First-principles data

* NaCd2GaSe4 [I-4]: PET-OMat-S (machine-learned potential) (remark: without LO-TO splitting) highest optical phonon frequency at Γ 223 cm^-1
* CO5Zr6 [P4/mmm]: DFT (PBEsol) wavenumber of the lowest-lying optical phonon at the Brillouin zone centre (negative if imaginary) 56.23 cm^-1, phonon-limited in-plane resistivity ρ_ab at room temperature 26.04 μΩ-cm, ρ_ph(300 K) along c 745.3 μΩ-cm, EPC constant λ 0.747, average distance an electron travels between collisions at room temperature 3.945 nm
* CGe3Si2Sn2 [Amm2]: hybrid DFT (HSE06) volume 21.5 Å³/atom
* CuNi [C2/m]: hybrid DFT (HSE06) D(E) averaged from about 0.4 eV below to about 0.4 eV above E_F 0.514 states/eV per atom
* Sb2SnTe4 [R-3m], -1% axial strain in the [1-100] direction: r2SCAN+rVV10 avg. transverse strain ε_T 0.356 %
* In3AlSe6 [Cm]: rVV10 harmonic average of the effective mass of holes over crystal directions 0.824 m_0
* CuRhTi [C2/c]: hybrid DFT (HSE06) (remark: without LO-TO splitting) highest optical phonon frequency at Γ 282 cm^-1
* Pt2CoAl3 [P4/mmm]: optB88-vdW D(E) averaged from about 0.2 eV below to about 0.2 eV above E_F 0.611 states/eV per atom
* AgAlTe2 [Pmn2_1], (100) biaxial strain, ε = -0.8%: PET-OMat-S (machine-learned potential) (remark: without LO-TO splitting) highest optical phonon frequency at Γ 338 cm^-1
* Sc2Hf2O7 [C2/m]: DFT (r2SCAN) (remark: doubtful) effective mass of electrons 1.96 m_0
* Ca2N2F [C2/c]: hybrid DFT (HSE06) (remark: without LO-TO splitting) highest optical phonon frequency at Γ 1296 cm^-1
* I6Na2Pt [R-3]: DFT-LDA harmonic average of the effective mass of holes over crystal directions 0.605 m_0
* Cd2S3Sn [Immm]: DFT (r2SCAN) volume 21.7 Å³/atom
* CsHg2InSe4 [I222]: vdW-DF3-opt2 effective mass of electrons 0.26 m_0
* AgAuCu2Sn2 [I4mm], shear strain of +3.6% between the [110] and [001] directions: hybrid DFT (HSE06) D(E) averaged from about 0.2 eV below to about 0.2 eV above E_F 0.271 states/eV per atom, strain energy per atom 0.744 meV per atom, shear stress 0.385 GPa
* Ba2LaZrO6 [C2/m]: MACE-MPA-0 (machine-learned potential) incompressibility 92 GPa
* AlAs4Ga3 [R3m]: DFT (r2SCAN) wavenumber of the lowest-lying optical phonon at the Brillouin zone centre (negative if imaginary) 52.92 cm^-1, mean κ_lat (T = 300 K) 34.92 W/m-K, κ_L perpendicular to c at room temperature 38.58 W/m-K, direction-averaged lattice contribution to the thermal conductivity at room temperature with every element isotopically pure 35.58 W/m-K
* GaNbZn2 [P4/mmm], -1.5% axial strain in the [100] direction: PET-OMat-S (machine-learned potential) (remark: without LO-TO splitting) highest optical phonon frequency at Γ 243 cm^-1
* Ti3Ni2PdGe3 [Amm2]: PET-OMat-S (machine-learned potential) G_Hill 67.28 GPa, Young's modulus E in the Hill approximation 175.9 GPa, highest phonon frequency at q = 0 for the cell used in the calculation 282.9 cm^-1, E_mix (ref. TiPdGe and TiNiGe, both P-62m) 0.534 meV per atom, Voigt-Reuss-Hill Poisson ratio ν_VRH 0.307, longitudinal sound velocity v_l (polycrystalline) 5.722 km s⁻¹
* C4NbTa5 [P4/m], at p = 6 GPa: DFT (r2SCAN) volume 11.8 Å³/atom
* Al2AsGa3P4 [R3m]: sX-LDA theoretical direct gap E_g,dir 2.066 eV
* LiPtSnY [F-43m]: DFT (r2SCAN) harmonic average of the effective mass of holes over crystal directions 0.234 m_0
* BaCu3O4 [Cmmm], +3% (010) biaxial strain, out-of-plane dimension fixed: DFT (PBEsol) (remark: without LO-TO splitting) highest optical phonon frequency at Γ 510 cm^-1
* AsCs3Cu2PRb [Pm]: DFT (r2SCAN) formation energy -0.42 eV/atom
* AgCuSe4SiZn [I-4]: hybrid DFT (HSE06) (remark: without LO-TO splitting) highest optical phonon frequency at Γ 415 cm^-1
* ScAl5N6 [P31m], on the lattice of GaAl5N6: B3LYP theoretical direct gap E_g,dir 5.999 eV
* wolframite-type MoNiO4, +2% (010) biaxial strain, out-of-plane dimension fixed: hybrid DFT (HSE06) (remark: not the ground state; without LO-TO splitting) highest optical phonon frequency at Γ 874 cm^-1 [measured: unstrained MoNiO4 (P2/c): highest zone-centre phonon 852 cm⁻¹ (polycrystal, 295 K, Raman spectroscopy)]
* AsBa4BrSe2 [P2/m]: PET-MAD-S 1.6+D3(BJ) (machine-learned potential) G_Hill 20.81 GPa, Young's modulus E in the Hill approximation 52.24 GPa, Voigt-Reuss-Hill Poisson ratio ν_VRH 0.255, longitudinal sound velocity v_l (polycrystalline) 3.599 km s⁻¹, transverse sound velocity v_t of the polycrystalline aggregate 2.064 km s⁻¹, Debye temperature (elastic) 205.5 K
* YAgSe2 [P-3m1]: PET-OMAD-S+D3(BJ) (machine-learned potential) G_Hill 26.07 GPa, Young's modulus E in the Hill approximation 69.53 GPa, C11 105.2 GPa, C12 49.55 GPa, C13 50.50 GPa, C33 116.6 GPa
* BaI6K2Sr [R3], (0001) biaxial strain, ε = -1.5%: DFT (r2SCAN) wavenumber of the lowest-lying optical phonon at the Brillouin zone centre (negative if imaginary) 25.82 cm^-1, average high-frequency dielectric constant 2.919, mean long-wavelength refractive index 1.708, signed birefringence (n_ε − n_ω) 0.005
* Ir7Ni [Fm-3m]: hybrid DFT (HSE06) theoretical bandgap energy 0.00 eV
* vacancy-ordered double perovskite Cs2PtCl6 [Fm-3m], at 4 GPa: HSE06@PBE theoretical bandgap energy 2.97 eV [measured: Cs2PtCl6 (Fm-3m) at ambient pressure: optical gap 2.16 eV (powder)]